With GGA-PBEsol, we obtain for W3MoO12 (space group I4mm) a calculated band-gap energy of 0.3 eV.
Calculations on CoNi<sub>3</sub>W<sub>8</sub> (space group Pm-3m, #221) with GGA-PBEsol yield a D(E) averaged from about 0.4 eV below to about 0.4 eV above E<sub>F</sub> of 1.171 states/eV per atom, a spin polarisation in the vicinity of the Fermi level of -10.16 % and a largest local spin magnetic moment μ<sub>spin</sub> of 0.964 Bohr magnetons.
With DFT-LDA, we obtain for PbGeBi2 (space group P3m1) (remark: doubtful: it includes the strain energy of another functional's geometry) a heat of formation of 0.2 eV atom⁻¹.
Calculations on K2NiF4-type Sr<sub>2</sub>RuO<sub>4</sub> (-3% biaxial strain parallel to (001)) with GGA-PBEsol yield a strain perpendicular to the (001) plane of 1.703 %.
With r²SCAN, we obtain for Ga<sub>2</sub>AsN<sub>3</sub> (space group R3, #146) a D(E) averaged from about 0.4 eV below to about 0.4 eV above E<sub>F</sub> of 0.137 states/eV per atom.
With GGA-PBEsol, we obtain for KCo<sub>2</sub>In<sub>9</sub> (space group P6/mmm, #191) (-3% biaxial strain parallel to (10-10)) a V/N of 22 Å3/atom. As measured, unstrained KCo2In9 (P6/mmm) has a volume of 23.63 Å³/atom (293 K, diffraction).
Calculations on In<sub>3</sub>PSb<sub>2</sub> (space group Imm2, #44) (-0.75% [100] uniaxial strain) with GGA-PBEsol yield a maximum distance from Sb to its first-shell neighbors of 2.823 Å and a mean lateral strain ε<sub>lat</sub> of 0.209 %.
Calculations on grattarolaite (Fe<sub>3</sub>PO<sub>7</sub>) with HSE (remark: not the ground state) yield a total magnetic moment per atom of 1.4 μ_B/atom.
Calculations on MgCd<sub>3</sub>S<sub>2</sub>Se<sub>2</sub> (space group Amm2, #38) (+1.2% biaxial strain parallel to (010)) with HSE yield a calculated band-gap energy of 2.1 eV.
With MACE-MPA-0 (machine-learned potential), we obtain for MgCd<sub>2</sub>ZnO<sub>4</sub> (space group Pmmm, #47) (remark: without LO-TO splitting) a highest-frequency Γ mode without LO–TO splitting of 507 cm⁻¹.
With PBE+SOC, we obtain for a sheet of GeBi2S2Te2 (+1% biaxial strain in its plane) a calculated band-gap energy of 0.0 eV.
With MACE-MPA-0 (machine-learned potential), we obtain for Y2InGaO6 (space group P-6m2) (-1% uniaxial strain along [11-20]) an E<sub>strain</sub> of 0.604 meV atom⁻¹ and a uniaxial stress (tension positive) of -1.412 GPa.
Calculations on Y<sub>2</sub>Sc<sub>3</sub>InN<sub>6</sub> (space group C2/m, #12) with r²SCAN yield a V/N of 13 Å3/atom.
Calculations on VWSi4 (space group Cmmm) with rSCAN yield a D(E) averaged from about 0.2 eV below to about 0.2 eV above E<sub>F</sub> of 0.310 states/eV per atom.
With GGA-PBE, we obtain for ordered Mg<sub>0.25</sub>Zn<sub>0.75</sub>O (space group P3m1, #156) (+3% biaxial strain parallel to (0001)) a calculated band-gap energy of 1.1 eV. In experiments on Mg0.25Zn0.75O (alloy, wurtzite, P63mc), the band gap is 3.8 eV (film, 300 K, optical absorption).
With PBE+U, we obtain for Mn<sub>2</sub>Bi<sub>2</sub>Rh<sub>2</sub>O<sub>9</sub> (space group Pbam, #55) a V/N of 14 Å3/atom.